Simulation summary

[r2SCAN] body-centered cubic W: DOS within ~0.2 eV of E_F = 0.399 states/eV per atom, average v_F = 8.564 10⁵ m/s, intraband plasma frequency ω_p (isotropic average) = 7.504 eV, ⟨ρλ⟩ (orientational average) = 8.898 10⁻¹⁶ Ω m² [measured: plasma energy 6.4 eV; W (Im-3m): product of resistivity and mean free path 10.1 10⁻¹⁶ Ω m² (film, by Fuchs' model, Fuchs-Sondheimer fit of resistivity against thickness)]
[BEEF-vdW] TaNbTiSi6 (P2): atomic volume = 14.4 Å^3/atom
[TM] La2CCl2 (P-3m1), on the lattice of Gd2CCl2: calculated min. direct gap = 0.220 eV
[HSE06] CCu2Ti2 (R-3m, No. 166): calculated VBM–CBM gap = 0.00 eV
[MACE-MPA-0 (machine-learned potential)] Rb2CuBr3Cl (Amm2) (remark: not the ground state): atomic volume = 39.2 Å^3/atom
[r2SCAN+D3(BJ)] AuLuSTe (R-3m, No. 166) (remark: doubtful: the gap is so narrow that the bands may be inverted): CBM effective mass = 0.04 m_0
[PBEsol] B2FeO6Tl (R-3, No. 148) (remark: not the ground state): bulk modulus B = 155 GPa
[r2SCAN] CaIr2Ti2 (I4/mmm, No. 139), under 2.5 GPa pressure: volumetric strain = -1.747 %
[HISS] SnVGe2 (Pmc21) (remark: doubtful): DOS within ~0.2 eV of E_F = 0.424 states/eV per atom
[AM05] YTaN2O (Pmc21): ΔE_f = -2.14 eV/atom
[PET-OMAD-S (machine-learned potential)] TiTaCu2 (P-6m2): ΔE_f = 0.17 eV/atom
[HSE06] Cu2GaMn (Fm-3m, No. 225) (remark: without LO-TO splitting): ω_max(Γ) = 215 cm^-1
[PET-MAD-S 1.6 (machine-learned potential)] AlIn4NSb4 (R3m, No. 160) (remark: without LO-TO splitting): ω_max(Γ) = 533 cm^-1
[PET-OMat-S (machine-learned potential)] AlC2V4Zn (P-6m2, No. 187): atomic volume = 12.0 Å^3/atom
[HSE06] ordered Cd0.75Zn0.25Se0.25Te0.75 (R3m, No. 160), under biaxial strain of -0.75% in the (10-10) plane: wavenumber of the lowest-lying optical phonon at the Brillouin zone centre (negative if imaginary) = 25.60 cm^-1
[HSE06] K4Na4SOSe2 (I4mm): atomic volume = 25.9 Å^3/atom